compound & symmetry & lab value & theory & result \\
\hline
Cs2CuHg2O4 & P2_1/m, No. 11 & - & r2SCAN+rVV10 & theoretical band gap 0.00 eV \\
NaLiCu2S2 & Pmc2_1, No. 26 & - & HSE06 hybrid DFT & theoretical band gap 2.18 eV \\
double perovskite Ba2LuRuO6 & - & - & r2SCAN meta-GGA & formation energy -2.76 eV/atom \\
CsS & Immm, No. 71 & volume 43.97 Å³/atom (diffraction) & r2SCAN meta-GGA & volume 43.1 Å³/atom \\
PtBrCl & Cm, No. 8 & - & HSE06 hybrid DFT & theoretical band gap 2.04 eV \\
Rb2NaMnBr6 & I4/m & - & r2SCAN+U & volume 31.7 Å³/atom \\
Zr3Co & Cmcm, No. 63 & density 7.07 g/cm³ (PuBr3 (BRe3) type) & r2SCAN meta-GGA & density 6.93 g/cm³; energy above competing phases 24 meV/atom; cohesive energy 5.58 eV/atom; states at Fermi level 0.98 per eV per atom \\
CaMn2Sb2 & P-3m1, No. 164 & - & r2SCAN meta-GGA & energy given off on taking up N2 1.64 eV per molecule; mass that the first step takes up as N2 2.4 % \\
Na5Sc3Mo2Te10 & C2/m, No. 12 & - & r2SCAN meta-GGA & net magnetic moment 0.00 μB/atom \\
Li3Ti5Al8 & P4/mmm, No. 123 & - & r2SCAN meta-GGA & density 3.06 g/cm³; cohesive energy 3.87 eV/atom; states at Fermi level 0.557 per eV per atom \\
Mn2Os & Pnma, No. 62 & - & r2SCAN meta-GGA & lead of the best altermagnetic order over the best other 12.5 meV per magnetic atom; mean altermagnetic splitting 0.049 eV; largest altermagnetic splitting 0.41 eV; spin polarisation of a current along its best direction 10 % \\
Co3InSn2 & P6/mmm, No. 191 & - & r2SCAN meta-GGA & density 8.52 g/cm³; cohesive energy 3.79 eV/atom; states at Fermi level 0.35 per eV per atom \\